At the rSCAN level, Pt₂RhRu (P4/mmm) shows a DOS within ~0.2 eV of EF of 1.539 states/eV per atom and a Fermi velocity averaged over the Fermi surface of 3.543 10⁵ m/s.
According to PBEsol, BeO (P42/mnm) has a formation enthalpy of -2.83 eV per atom. In the lab, BeO (α, P63mc) shows a formation enthalpy of -598.73 kJ/mol (298 K).
According to PBEsol, W3TiSe4Te4 (Pmm2) (remark: doubtful: it includes the strain energy of another functional's geometry) has a formation enthalpy of -0.43 eV per atom.
According to PET-MAD-S 1.6+D3(BJ) (machine-learned potential), FrNaHgS2 (I-4m2) has a Hill-averaged shear modulus GH of 15.77 GPa, an E_VRH of 39.50 GPa, an elastic constant C11 of 54.02 GPa, an elastic constant C12 of 12.86 GPa, an elastic constant C13 of 16.60 GPa and an elastic constant C33 of 40.26 GPa.
At the PBEsol level, Au₄Mn (C2/m) (remark: not the ground state) shows a volume per atom of 16.5 A^3/atom.
According to PBEsol, Hf₂InC (hafnium indium carbide) (R3̄m) has a formation enthalpy of -0.75 eV per atom.
According to HSE06, ordered Mg₀.₂₅Hg₀.₇₅S₀.₅Te₀.₅ (Amm2) has a calculated Eg (direct) of 0.532 eV.
At the PBEsol level, Hf4CN3 (Pmmm) (remark: without LO-TO splitting) shows a highest-frequency Γ mode without LO–TO splitting of 618 cm^-1.
At the PBEsol level, ordered FrCs₃Te₁.₅Se₀.₅ (Fmm2) shows a Hill-averaged shear modulus GH of 4.46 GPa, an E_VRH of 11.89 GPa, a ν (Hill average) of 0.332, an aggregate compressional wave velocity VP of 2.030 km/s and a vt (polycrystal) of 1.019 km/s.
At the rev-vdW-DF2 level, AlTlCu₂Se₂S₂ (P1) (remark: doubtful: it includes the strain energy of another functional's geometry) shows a formation enthalpy of -0.50 eV per atom.
According to PBEsol, chalcopyrite CdSnAs2 (I-42d) has a bulk modulus K of 55 GPa.
According to PBEsol, TeO3 (R-3c) (at 8 GPa) (remark: doubtful: two programs disagree under PBEsol) has a calculated bandgap energy of 1.56 eV. Experiment gives TeO3 (VF3-type rhombohedral (phase I, beta-TeO3), R-3c) at ambient pressure a band gap of 3.25 eV (powder).
According to PBEsol, SiO₂ (silica) (Ibam) (uniaxial [100] strain of -2.4%) has a static εr of 4.6. In experiments on unstrained SiO2 (phase not stated), the static permittivity is 3.9.
At the r²SCAN level, CrGe₂ (P6₂22) (remark: without LO-TO splitting) shows a highest-frequency Γ mode without LO–TO splitting of 292 cm^-1.
According to r²SCAN, AuIr₂La₂ (Immm) has a calculated bandgap energy of 0.00 eV.
At the r2SCAN+D3(BJ) level, SnGaAlI₆ (R3) (+1% strain along [11̄00], no Poisson relaxation) shows a strain energy Es of 0.273 meV/atom and a uniaxial normal stress (compression negative) of 0.209 GPa.